At the PW91 level, a (010)-oriented surface of monoclinic Al3Ag (#12) (5.9 Å slab) shows a vacuum work function of 4.31 eV.

At the revPBE level, a (10-10)-oriented surface of rhombohedral CuAl (#166) (4.8 Å slab) shows a vacuum work function of 4.14 eV.

According to DFT-PBE, the (100) surface of CaMnSi (P4/nmm) (3.9 Å film) has a vacuum work function of 2.63 eV.

At the DFT-PBEsol level, the (010) surface of W2Si3Ge (Amm2) (6.9 Å film) shows a vacuum work function of 4.42 eV.

According to DFT-PBE, a (11-20)-oriented surface of trigonal WTiN (#156) (7.5 Å slab) has a vacuum work function of 3.62 eV.

According to DFT (LDA), a sheet of FeSe (P4/nmm) (2 layers) (remark: doubtful) has a vacuum work function of 4.39 eV. In the lab, FeSe (P4/nmm) shows a work function of 5.05 eV (on the (001) face, by laser photoemission, on a cleaved crystal).

According to DFT-PBEsol, the (110) surface of NiRu (P4/mmm) (10.9 Å film) has a vacuum work function of 5.02 eV.

According to r2SCAN+rVV10, a (11-20)-oriented surface of rhombohedral Ta2BP (#166) (10.0 Å slab) has a vacuum work function of 4.51 eV.

At the AM05 level, the (001) surface of Sr2AgO4 (I4/mmm) (18.7 Å film) shows a vacuum work function of 3.79 eV.

According to DFT-PBEsol, the (110) surface of Heusler MnRh2Ge (Fm-3m) (4.3 Å film) has a vacuum work function of 4.71 eV.

At the PBE+D4 level, a (100)-oriented surface of orthorhombic CuAg2Sb (#31) (9.2 Å slab) shows a vacuum work function of 4.29 eV.

According to DFT-PBE, a (10-10)-oriented film of tantalum hemicarbide (Ta2C) (~8 Å thick) has a vacuum work function of 3.71 eV.

At the DFT-PBE level, a (100) film of ZrTiSi2 (about 7 Å thick (on the ordered crystal's own axes), with W for the outermost Ti) shows a vacuum work function of 4.10 eV.

At the PW91 level, a (100)-oriented surface of tetragonal NiLa2S4 (#139) (7.0 Å slab) shows a vacuum work function of 4.85 eV.

At the DFT-r2SCAN level, a (100)-oriented surface of tetragonal ordered CdS0.5Se0.5 (#129) (10.0 Å slab) shows a vacuum work function of 4.68 eV.

According to DFT (LDA), a (110)-oriented film of Ni2Ta (~11 Å thick) has a vacuum work function of 5.02 eV.